compound  space group  case  experiment  method  remark  cell volume per atom [Å³ per atom]
orthorhombic InScYN3  Cmmm  -  -  PBE  -  13.2
trigonal PbSi3C3Sn  P3m1  (0001) plane strained biaxially by -1.6%  -  rev-vdW-DF2  -  14.8
Cd5Mg3S7Se  R3m  -  -  PET-MAD-S 1.6 (machine-learned potential)  -  24.8
14H-SiC  -  (10-10) plane strained biaxially by +1.5%  unstrained SiC (P3m1): volume 10.35 Å³/atom (diffraction)  MACE-MPA-0 (machine-learned potential)  -  10.8
wurtzite InP  P63mc  -  InP (F-43m): volume 25.41 Å³/atom (diffraction)  SCAN  -  25.5
K  Im-3m  -  volume 72.23 Å³/atom (78 K, diffraction)  revPBE  -  67.2
Sn4GeSi3  Pmm2  -  -  PBEsol  -  27.2
orthorhombic Co2Si  -  NSP calculation  Co2Si (Pnma): volume 10.89 Å³/atom (diffraction)  PBE  -  10.6
Fe2Co3Ni3  P-4m2  -0.8% biaxial strain in the (001) plane  -  PBE  -  11.0
orthorhombic Al2Ru  Pmmn  -  -  PBE  -  16.8
orthorhombic In4GaP5  Imm2  under 0.5 GPa pressure  -  MACE-MPA-0 (machine-learned potential)  -  25.3
tetragonal NbAs  I41md  [100] axis strained uniaxially by +3%  unstrained NbAs (I41md): volume 17.39 Å³/atom (diffraction)  r²SCAN  -  17.7
rock-salt NiO  -  -  volume 9.08 Å³/atom (diffraction)  LAK  not the ground state; doubtful  9.5
NbMo3S8  Imm2  -0.5% biaxial strain in the (001) plane  -  PBE+D3(BJ)  -  17.3
chalcopyrite MgSiN2  -  [001] axis strained uniaxially by -0.5%  -  PBEsol  -  10.6
trigonal TiNb2Sr3O9  P-3m1  [0001] axis strained uniaxially by +1.5%  -  PBEsol  -  12.7
rhombohedral Al3GaAs4  R3m  -  -  PET-MAD-S 1.6 (machine-learned potential)  -  22.9
ScInAlN3  P3m1  -2.25% biaxial strain in the (10-10) plane  -  LDA  -  10.2
W3MoS8  P-6m2  +1.2% uniaxial strain along [0001]  -  PET-OMAD-S+D3(BJ) (machine-learned potential)  -  16.6
cubic PtZrGe  F-43m  under 4 GPa pressure  PtZrGe (Pnma) at ambient pressure: volume 16.91 Å³/atom (295 K, diffraction)  LDA  -  18.3
Ta2NbSi6  C222  -  -  PBEsol  -  14.4
hexagonal CrSi  P63/mmc  -  CrSi (P213): volume 12.33 Å³/atom (diffraction)  PBE  -  17.4
orthorhombic Ga2La3Lu3O10  Fmm2  -  -  MACE-MPA-0 (machine-learned potential)  -  14.2
rhombohedral InAlSc8N10  R-3m  -  -  PET-OMAD-S+D3(BJ) (machine-learned potential)  -  10.7